Simulation summary

Task: estimate the rev-vdW-DF2 result for a nanosheet of SnHf4S10 (C2/m) (number of layers: 1).
Answer: mean electron mass 0.41 m_e

Q: What does HSE06 hybrid DFT give for the (10-10) ZnSc6Te2 surface (P-62m) (slab thickness = 13.3 Å) (remark: doubtful: it includes the strain energy of another functional's geometry)?
A: The surface energy is 0.88 J/m2.

Task: estimate the DFT (PBEsol) result for a neutral Ta-on-Nb antisite in Ti2Ta5Nb (I4/mmm) (32-atom cell, from the pure elements).
Answer: defect formation energy 0.02 eV

Task: estimate the DFT-LDA result for the Bi(S) defect (next to 1 Co and 3 Ni) in Ni4CoFeS8 (I-4m2) (1/16 substitution) (remark: doubtful: it includes the strain energy of another functional's geometry).
Answer: substitution energy 1.77 eV

Task: estimate the DFT (PBEsol) result for the (11-20) Ni2PdPt surface (R3m) (slab thickness = 8.0 Å).
Answer: work function 4.94 eV

Q: What does DFT (PBEsol) give for the (110) IrAgCs2Cl6 surface (Fm-3m) (slab thickness = 14.2 Å)?
A: The ionization energy is 5.39 eV.

Task: estimate the r2SCAN meta-GGA result for the (010) ordered LaGa0.5Al2.5 surface (Amm2) (slab thickness = 16.5 Å).
Answer: calculated band gap 0.00 eV

Task: estimate the r2SCAN+rVV10 result for the Al(Zn) defect (next to 3 S and 1 Te) in Zn3S2Te (R3m) (1/12 substitution) (remark: doubtful: it includes the strain energy of another functional's geometry).
Answer: substitution energy 1.20 eV

Q: What does r2SCAN+D3(BJ) give for the (100) Nb2Ti4CN5 surface (C2/m) (slab thickness = 9.1 Å)?
A: The density of states within about 0.2 eV of the Fermi level is 0.444 states/eV per atom.

Task: estimate the DFT (PBEsol) result for the (110) Nb10Ta surface (C2/m) (slab thickness = 9.6 Å).
Answer: surface energy 2.70 J/m2

Task: estimate the HISS result for Bi substituting for Te in Hf3S5Te (P3m1) (1 in 4) (remark: doubtful).
Answer: density of states within about 0.4 eV of the Fermi level 0.168 states/eV per atom

Task: estimate the vdW-DF2 result for the (11-20) 2H-NiBaO3 surface (slab thickness = 8.4 Å).
Answer: ionization energy 5.37 eV

Q: What does r2SCAN meta-GGA give for Sc3AsS2 (P-3m1)?
A: The lattice constant a is 3.750 Å, the lattice constant c is 9.176 Å, the density is 4.071 g/cm³, the mean distance to the nearest neighbour is 2.643 Å and the shortest distance between two atoms is 2.626 Å.

Q: What does HSE06 hybrid DFT give for Al3CuCo3 (Cm)?
A: The calculated band gap is 0.00 eV.

Task: estimate the HSE06 hybrid DFT result for Au4NiY5 (P4/mmm) (remark: doubtful: it includes the strain energy of another functional's geometry).
Answer: energy of formation -0.78 eV/atom

In experiments on undoped MgSiAs2 (I-42d), the band gap is 1.83 eV.
Task: estimate the DD-r2SCANH result for a vanadium atom occupying a magnesium lattice site in chalcopyrite MgSiAs2 (1/10 substitution) (remark: doubtful).
Answer: calculated widest gap near the Fermi level 1.210 eV and calculated gap between filled and empty levels 1.210 eV